First-principles data

| Compound | Symmetry | System | Theory | Remark | Result | measured |
|---|---|---|---|---|---|---|
| zinc and silicon co-doped zinc blende AlN, 16.7 at.% Zn and 16.7 at.% Si on the cation sublattice | - | zero pressure, one Al32Zn8Si8N48 SQS | GGA-PBEsol | not checked against measurements | cell length a 4.370 Å | - |
| AlN with 8.33% cation-site Gd doping in the layered-hexagonal (h-BN-type) phase, layers held planar | - | epitaxially strained to the (0001) plane of the wurtzite phase at -3% biaxial strain, single Al44Gd4N48 SQS | DFT-LDA | not checked against measurements | cell length a 3.057 Å; c lattice parameter 5.266 Å | - |
| tetragonal LaPt2B2C | #139 | - | r2SCAN meta-GGA | - | cell length a 3.883 Å; unit-cell parameter c 10.755 Å | a = 3.868 Å |
| polar orthorhombic ZrO2 (space group 29) with cation-site La at 6.25% and compensating O vacancies on 1.56% of the O sublattice | - | (001) film, biaxial strain ε = -1%, one quasi-random cation arrangement in a Zr30La2O63 cell | r2SCAN+rVV10 | not checked against measurements | cell length a 5.247 Å; b-axis lattice parameter 5.036 Å; c lattice parameter 5.164 Å | - |
| HfN | Fm-3m | - | RPBE | - | cell length a 4.573 Å | a = 4.52 Å (experimental value quoted from Structure Reports) |
| polar orthorhombic ZrO2 (Pca2₁) with N on 3.12% of anion sites, charge-compensated by vacancies on 1.56% of O sites | - | supercell of Zr32O61N2, σ_ij = 0 for all components | GGA-PBEsol | not checked against measurements | cell length a 5.252 Å; b-axis lattice parameter 5.054 Å; c lattice parameter 5.089 Å | - |
| B1-phase Al0.67Sc0.33N with Ge occupying 6.25% of the cation sites and 2.08% of the cation sites vacant for charge compensation | - | zero pressure, one Al28Sc16Ge3N48 SQS | r2SCAN meta-GGA | not checked against measurements | cell length a 4.227 Å | - |
| wurtzite AlN with In on 33.3% of the cation sites | - | (0001) film at -3% biaxial strain, one quasi-random Al32In16N48 cell | DFT-LDA | not checked against measurements | cell length a 3.123 Å; c lattice parameter 5.294 Å | - |
| AlN, layered hexagonal, buckling suppressed by constraint, Zr dopant on 6.25% and compensating V_cation on 2.08% of cation sites | - | zero pressure, one Al44Zr3N48 SQS | GGA-PBEsol | not checked against measurements | cell length a 3.335 Å; c lattice parameter 4.183 Å | - |
| polar orthorhombic Hf0.5Zr0.5O2 (space group 29) with cation-site Sc at 6.25% and compensating O vacancies on 1.56% of the O sublattice | - | (001) film, biaxial strain ε = +3%, one quasi-random cation arrangement in a Hf15Zr15Sc2O63 cell | r2SCAN meta-GGA | not checked against measurements | cell length a 5.415 Å; b-axis lattice parameter 5.202 Å; c lattice parameter 5.013 Å | - |
| Ba-alloyed SrTiO3 perovskite with 4 Ba on the Sr sublattice per 8 formula units | - | one quasi-random cell, (001) film clamped to the lattice of SrMoO3, space group Cc, pseudocubic axes a ≤ b | GGA-PBEsol | not checked against measurements; for one orientation of the dopants | a-axis length 3.951 Å; unit cell parameter b 3.951 Å; unit cell parameter c 3.928 Å; cell volume divided by the number of formula units 61.32 Å³; average bond angle at the anions bridging octahedra 173.7 deg; maximum lattice angle deviation from 90° 0.1 deg | - |
| AlN with 50% cation-site Ga doping in the layered-hexagonal (h-BN-type) phase, layers held planar | - | zero pressure, one Al24Ga24N48 SQS | DFT-LDA | - | cell length a 3.278 Å; c lattice parameter 4.384 Å | - |
| wurtzite Al0.67Sc0.33N with Zn on 6.25% of the cation sites and compensating vacancies on 2.08% of the N sites | - | stress-free, one quasi-random Al29Sc16Zn3N47 cell | HSE06 hybrid DFT | not checked against measurements | cell length a 3.279 Å; c lattice parameter 5.007 Å | - |
| polar orthorhombic Hf0.5Zr0.5O2 (Pca2₁) with N on 6.25% of anion sites, charge-compensated by vacancies on 3.12% of O sites | - | zero pressure, one Hf16Zr16O58N4 SQS | DFT-LDA | not checked against measurements | cell length a 5.149 Å; b-axis lattice parameter 5.024 Å; c lattice parameter 5.032 Å | - |
| polar orthorhombic (Pca21) HfO2 with Al on 6.25% of the cation sites, Y on 6.25% of the cation sites and compensating vacancies on 3.12% of the O sites | - | stress-free, one quasi-random Hf28Al2Y2O62 cell | GGA-PBEsol | not checked against measurements; the polar phase is strongly distorted | cell length a 5.193 Å; b-axis lattice parameter 5.049 Å; c lattice parameter 5.050 Å | - |
| Ga-doped rutile TiO2 with 1 Ga replacing Ti and 1 interstitial H per 8 formula units | - | lowest in energy of the arrangements tried, relaxed to σ_ij = 0, P1 space group, indexed on the ideal rutile cell with a ≤ b | GGA-PBEsol | not checked against measurements | a-axis length 4.544 Å; unit cell parameter b 4.667 Å; unit cell parameter c 2.950 Å; cell volume divided by the number of formula units 31.27 Å³; maximum lattice angle deviation from 90° 0.8 deg | - |